First-principles data

NiAs-type NbS
functional: rSCAN
remark: doubtful: it includes the strain energy of another functional's geometry
energy per atom referenced to the P-6m2 structure: 343.6 meV atom⁻¹

HfSn3S6Se2 [Cm]
functional: MACE-MPA-0 (machine-learned potential)
GH: 20.58 GPa
isotropic Young's modulus in the Voigt–Reuss–Hill (VRH) scheme: 51.25 GPa

Y2Al5BN8 [P3m1], under 3 GPa pressure
functional: PBE
harmonic mean of the directional hole effective masses: 0.886 m_0

LaPb2TaO6 [R-3], R-3 ordering, 64% unlike pairs
functional: PBEsol
volume per atom: 15.6 Å³ per atom

BiTaC2 [P63mc]
functional: PBE+D3(BJ)
volume per atom: 18.6 Å³ per atom

TiS2, 2D slab
functional: HSE06
ionization potential: 6.26 eV

Co2Zn11 [I-43m]
functional: PBEsol
unit-cell parameter a: 8.794 Å
theoretical density: 8.176 g/cm³
mean NN distance: 2.514 Å
lab value: a = 8.965 Å (296 K, diffraction)

Li2MnCoAs2 [P-4m2], [100] axis strained uniaxially by +0.8%
functional: PBE
remark: doubtful
volume per atom: 15.1 Å³ per atom